DFT results

* Mo$_{4}$CdPbB$_{4}$ in I$\bar{4}$2m: DFT (r2SCAN) shear modulus 93 GPa, Young's modulus 234 GPa
* bastnaesite La(CO$_{3}$)F: DFT (r2SCAN) shear modulus 46 GPa, Young's modulus 120 GPa
* YPd$_{2}$Si in Pnma: DFT-PBEsol shear modulus 56 GPa, Young's modulus 149 GPa
* BaAl$_{2}$C$_{2}$ in P$\bar{3}$m1: DFT (r2SCAN) shear modulus 91 GPa, Young's modulus 215 GPa
* Sr$_{5}$Ir$_{4}$As$_{4}$Br$_{2}$F$_{4}$ in I4/mmm: r2SCAN+rVV10 shear modulus 40 GPa, Young's modulus 102 GPa
* Zr$_{13}$Nb$_{3}$N$_{16}$ in P$\bar{6}$m2: DFT (r2SCAN) shear modulus 168 GPa, Young's modulus 417 GPa
* ZnVO$_{3}$F in Pca2$_{1}$: r2SCAN+rVV10 shear modulus 57 GPa, Young's modulus 152 GPa
* In10Ga4Se21 in P31c: r2SCAN+rVV10 shear modulus 8 GPa, Young's modulus 23 GPa
* HgTe$_{7}$ in P3$_{1}$21: r2SCAN+rVV10 shear modulus 15 GPa, Young's modulus 38 GPa
* TiS in R3m: r2SCAN+rVV10 shear modulus 48 GPa, Young's modulus 120 GPa
* KSc$_{2}$ThTe$_{2}$ in P4/mmm: DFT (r2SCAN) shear modulus 27 GPa, Young's modulus 66 GPa
* AlO(OH) in Pnma: DFT (r2SCAN) shear modulus 87 GPa, Young's modulus 215 GPa; vs measured: AlO(OH) (Pmn21): shear modulus 145.2 GPa (single crystal, Brillouin scattering)
* triclinic WO3 in P-1: DFT (r2SCAN) shear modulus 43 GPa, Young's modulus 97 GPa
* valentinite (Sb$_{2}$O$_{3}$): r2SCAN+rVV10 shear modulus 30 GPa, Young's modulus 69 GPa
* Ti$_{3}$W$_{2}$Pt$_{2}$C$_{4}$ in R$\bar{3}$m: DFT (r2SCAN) shear modulus 132 GPa, Young's modulus 342 GPa
* LiSr$_{3}$CdAsS$_{3}$ in R3m: DFT (r2SCAN) shear modulus 33 GPa, Young's modulus 82 GPa
* LiRhSi$_{2}$O$_{6}$ in C2/c: DFT (r2SCAN) shear modulus 75.1 GPa
* FeV$_{3}$N$_{4}$ in Cm: DFT (r2SCAN) shear modulus 109 GPa, Young's modulus 290 GPa
* Ni2Ga3Sb in R3m: DFT (r2SCAN) shear modulus 42 GPa, Young's modulus 113 GPa
* HfTaO$_{3}$N in P2$_{1}$: DFT (r2SCAN) shear modulus 119 GPa, Young's modulus 306 GPa
* Nd$_{12}$ScMg$_{45}$ in R3m: DFT (r2SCAN) shear modulus 21 GPa, Young's modulus 54 GPa
* MgCdBe$_{2}$S$_{4}$ in I$\bar{4}$: DFT (r2SCAN) shear modulus 36 GPa, Young's modulus 93 GPa
* Ca$_{2}$Pd$_{3}$O$_{5}$ in Cmmm: DFT (r2SCAN) shear modulus 59 GPa, Young's modulus 158 GPa
* ZrCl$_{4}$ in P2$_{1}$2$_{1}$2: r2SCAN+rVV10 shear modulus 14 GPa, Young's modulus 35 GPa